Calculated properties

orthorhombic strontium pyrotantalate (Cmc21) / GW (G0W0@r²SCAN) / theoretical Eg^dir 5.12 eV / quasiparticle weight at the valence band maximum 0.76 / quasiparticle residue at the bottom of the conduction band 0.82 / theoretical band gap in the presence of spin-orbit coupling 5.05 eV / theoretical SOC-corrected minimum direct gap 5.08 eV; vs experiment: Sr2Ta2O7 (Cmcm): band gap = 4.6 eV
monoclinic Sr(O2)Br2 (C2/m) / HSE06 / theoretical Eg^dir 4.70 eV